First-principles data

trigonal GeSi2 [P-3m1] by r2SCAN -> volume 20.9 Å³ per atom
trigonal GeSi5 [P3m1], uniaxially strained by +2.4% along [11-20] by PBEsol -> volume 20.7 Å³ per atom
tetragonal Cs3TiF6 [I4/mmm] by SevenNet-l3i5+D3(BJ) (machine-learned potential) -> volume 23.1 Å³ per atom
hexagonal YPd2Al3 [P6/mmm] by HSE06 -> volume 17.5 Å³ per atom
MgCd2O3 [P3m1] by PBEsol -> volume 14.7 Å³ per atom
trigonal KAg2TlSe2 [P-3m1] by GAM -> volume 30.6 Å³ per atom
orthorhombic AlB4As3P2 [Fmm2] by r2SCAN+rVV10 -> volume 19.7 Å³ per atom
trigonal TaNb2SiC4 [P3m1], ordering with P3m1 symmetry, 40% of pairs unlike by r2SCAN -> volume 13.2 Å³ per atom
orthorhombic Mo5Cr3 [Cmmm] by MACE-MPA-0 (machine-learned potential) -> volume 14.2 Å³ per atom
Mg2SnHg2Se5 [R3m] by r2SCAN -> volume 23.2 Å³ per atom
triclinic C9H5N [P-1] by PET-MAD-S 1.6+D3(BJ) (machine-learned potential) -> volume 11.2 Å³ per atom [experimental value: volume = 11.28 Å³/atom (120 K, diffraction)]
monoclinic AgCuZn4 [C2/m] by r2SCAN+SOC -> volume 14.0 Å³ per atom
Mo3Te4 [R-3], -2% uniaxial strain along [0001] by r2SCAN+D3(BJ)-ATM -> volume 25.6 Å³ per atom [experimental value: unstrained Mo3Te4 (R-3): volume = 24.94 Å³/atom (293 K, diffraction)]
trigonal La2Au6Al [P-3m1] by HSE06 -> volume 21.8 Å³ per atom
brookite (TiO2), (001) biaxial strain, ε = +0.75% by PBEsol -> volume 10.8 Å³ per atom [experimental value: unstrained TiO2 (Pbca): volume = 10.72 Å³/atom (diffraction)]
CoNiAl5 [R3m] by PBEsol -> volume 13.8 Å³ per atom